MnNaCs2H6 (P-3m1) by MS0 => magnetic moment 0.2 μB per atom
Ni5PdPt4 (P4/mmm), (110) slab, 7.6 Å film by r2SCAN meta-GGA => magnetic moment 0.7 μB per atom
Pd3Fe8V (Pmmm) by GGA-PBEsol (remark: doubtful) => magnetic moment 1.6 μB per atom
XA-type CoFe2Si, (110) slab, 3.9 Å film by r²SCAN+rVV10 => magnetic moment 1.8 μB per atom
TlNiGaF6 (P312) by DFT-LDA => magnetic moment 0.2 μB per atom
UCu2Ge2 (I4/mmm), (100) surface, 4.0 Å film by HSE12 => magnetic moment 0.6 μB per atom
Hf2VSe6 (P-31m) by r2SCAN meta-GGA => magnetic moment 0.1 μB per atom
MnPt5P (P4/mmm) by DFT-LDA => magnetic moment 0.6 μB per atom; vs lab value: saturation moment per atom = 0.6414 μB (layered tetragonal, single crystal, in a saturating field, 2 K, magnetisation)
Ni8Cu (I4/mmm) by r2SCAN meta-GGA => magnetic moment 0.6 μB per atom
ScCo (Pm-3m), (110) surface, 13.0 Å film by GGA-PBEsol => magnetic moment 0.0 μB per atom
Co6TiTa (Cmmm) by r2SCAN meta-GGA (remark: doubtful) => magnetic moment 0.9 μB per atom
ZrVSe4 (P2/m), sheet, 1 layer by rVV10 => magnetic moment 0.2 μB per atom
BaCuCrAs2 (I-4m2) by WC => magnetic moment 0.6 μB per atom
Co2Fe3Mn (Cmmm) by HSE06 hybrid DFT => magnetic moment 2.6 μB per atom
RuCoEuSi2 (I-4m2) by PBEsol+SOC => magnetic moment 1.3 μB per atom
CuNiF6 (R-3) by vdW-DF-cx => magnetic moment 0.0 μB per atom
BiIrSr2O6 (P-1) by DFT-LDA (remark: not the ground state) => magnetic moment 0.1 μB per atom
MnY6As2 (P-62m), (10-10) slab, 6.7 Å film by r2SCAN meta-GGA => magnetic moment 0.2 μB per atom
O3-CoNaO2 (R-3m), (11-20) slab, 4.3 Å film by HSE06 hybrid DFT => magnetic moment 0.7 μB per atom
MoSn4S10 (C2/m), sheet, 1 layer by HISS => magnetic moment 0.1 μB per atom
NiRu3Mo2 (P-6m2), (11-20) slab, 5.4 Å film by DFT-LDA => magnetic moment 0.0 μB per atom
CoYSb2 (P4/nmm), (100) slab, 8.5 Å film by HSE06 hybrid DFT => magnetic moment 0.4 μB per atom
RuInO4 (P2/c), (010) surface, 11.4 Å film by optB88-vdW (remark: not the ground state) => magnetic moment 0.3 μB per atom
CrSb3S8 (R-3m), two-dimensional structure, 2 layers by HSE03 => magnetic moment 0.2 μB per atom
Pt3Co8 (C2/m) by r²SCAN+rVV10 => magnetic moment 1.5 μB per atom
Co2ErSi2 (I4/mmm) by HSE06 hybrid DFT => magnetic moment 0.6 μB per atom
AlCu3Ni (R3m) by MS1 => magnetic moment 0.1 μB per atom
MnCaAsH (P4/nmm), (100) slab, 7.6 Å film by r2SCAN meta-GGA => magnetic moment 1.1 μB per atom
CrV2B6 (P6/mmm), (10-10) slab, 8.9 Å film by GGA-PBEsol => magnetic moment 0.0 μB per atom
FeMgF4 (C2/c), (001) slab, 5.3 Å film by BEEF-vdW => magnetic moment 0.7 μB per atom
TiCo2Se3 (P21/m), sheet, 2 layers by rVV10 => magnetic moment 0.6 μB per atom
GaIrFeHf (F-43m), (110) slab, 4.3 Å film by r2SCAN meta-GGA => magnetic moment 0.4 μB per atom